Calculated properties

| Formula | Symmetry | lab value | Theory | Enthalpy of formation [eV atom⁻¹] |
|---|---|---|---|---|
| B2 ScSb | - | ScSb (Fm-3m): formation enthalpy = -224 kJ/mol (298 K, direct synthesis calorimetry) | r2SCAN | -0.67 |
| Ni4MnP | P3m1 | - | r2SCAN | -0.27 |
| Eu3(BO3)2 | C2/m | - | r2SCAN | -2.99 |
| MnGeN2 | P-4m2 | - | PBEsol | -0.19 |